DFT results

2H-silver aluminate, S-for-O substitution, doped with 6.25% sulfur by HSE06 → calculated maximum bandgap in the neighbourhood of the Fermi energy 2.797 eV, calculated energy of the lowest unoccupied state relative to the highest occupied state 2.797 eV [experimental value: undoped AgAlO2 (Pna21): band gap = 2.95 eV (powder)]
CuPN2 (I-42d), Nb substituting for Cu, 1 in 10 by LDA → calculated maximum bandgap in the neighbourhood of the Fermi energy 1.090 eV, calculated energy of the lowest unoccupied state relative to the highest occupied state 0.000 eV
orthorhombic ZnGeN2 (Pna21), Si substituting for N (site 1 of 2), 1 in 16 by revM06 → calculated maximum bandgap in the neighbourhood of the Fermi energy 2.662 eV, calculated energy of the lowest unoccupied state relative to the highest occupied state 2.662 eV, total spin moment per cell 1 Bohr magnetons, max. atomic spin moment m_s 0.243 Bohr magnetons [experimental value: undoped ZnGeN2 (Pna21): band gap = 3.2 eV]
CuGa5Te8 (#5) by PBE0 → calculated maximum bandgap in the neighbourhood of the Fermi energy 1.524 eV, calculated energy of the lowest unoccupied state relative to the highest occupied state 1.524 eV
Sn2Ge3Se4Te (#8) by HSE06 → calculated maximum bandgap in the neighbourhood of the Fermi energy 0.270 eV, calculated energy of the lowest unoccupied state relative to the highest occupied state 0.270 eV
BaV2O6 (barium metavanadate) (#12) by WC → calculated maximum bandgap in the neighbourhood of the Fermi energy 2.858 eV, calculated energy of the lowest unoccupied state relative to the highest occupied state 2.858 eV
HfGe4SiN8 (#160), neutral vacant N site (next to 1 Si), 28-atom supercell by HSE06 → calculated maximum bandgap in the neighbourhood of the Fermi energy 0.407 eV, calculated energy of the lowest unoccupied state relative to the highest occupied state 0.000 eV
VNbO4 (#15), neutral vacant vanadium site, 24-atom supercell by HSE06 → calculated maximum bandgap in the neighbourhood of the Fermi energy 2.474 eV, calculated energy of the lowest unoccupied state relative to the highest occupied state 2.474 eV, total spin moment per cell 3 Bohr magnetons, max. atomic spin moment m_s 0.848 Bohr magnetons
In2GaAl3Sb6 (#6), neutral interstitial O atom, 24-atom supercell by HSE06 → calculated maximum bandgap in the neighbourhood of the Fermi energy 1.135 eV, calculated energy of the lowest unoccupied state relative to the highest occupied state 1.135 eV
In5Ga2P5As2 (Imm2) by PBEsol → calculated maximum bandgap in the neighbourhood of the Fermi energy 0.312 eV, calculated energy of the lowest unoccupied state relative to the highest occupied state 0.312 eV
triclinic CaSi2O5, Bi-for-Si substitution (site 2 of 5), 1 out of 8 by HISS → calculated maximum bandgap in the neighbourhood of the Fermi energy 4.657 eV, calculated energy of the lowest unoccupied state relative to the highest occupied state 1.450 eV, total spin moment per cell 1 Bohr magnetons, max. atomic spin moment m_s 0.196 Bohr magnetons
YHBrI (#160), neutral Y interstitial, 28-atom supercell by HSE06+D3(BJ) → calculated maximum bandgap in the neighbourhood of the Fermi energy 2.628 eV, calculated energy of the lowest unoccupied state relative to the highest occupied state 0.680 eV, total spin moment per cell 3 Bohr magnetons, max. atomic spin moment m_s 0.760 Bohr magnetons
Pb2CoWO6 (lead cobalt tungstate) (#12), Nb-for-W substitution, 1 out of 4 by HSE06 (remark: not the ground state) → calculated maximum bandgap in the neighbourhood of the Fermi energy 2.358 eV, calculated energy of the lowest unoccupied state relative to the highest occupied state 0.000 eV, total spin moment per cell 13 Bohr magnetons, max. atomic spin moment m_s 2.876 Bohr magnetons
Th2S2SeH2, Ce-for-Th substitution in a sheet, doped with 25% cerium by HISS → calculated maximum bandgap in the neighbourhood of the Fermi energy 2.379 eV, calculated energy of the lowest unoccupied state relative to the highest occupied state 2.379 eV
Y2Sc3AlN6 (#6), S-for-N substitution (site 1 of 6), 1 out of 12 by LDA → calculated maximum bandgap in the neighbourhood of the Fermi energy 0.282 eV, calculated energy of the lowest unoccupied state relative to the highest occupied state 0.000 eV
SrHOBr (#12), N-for-O substitution, 1 out of 8 by evGW@r²SCAN (remark: doubtful) → calculated maximum bandgap in the neighbourhood of the Fermi energy 4.956 eV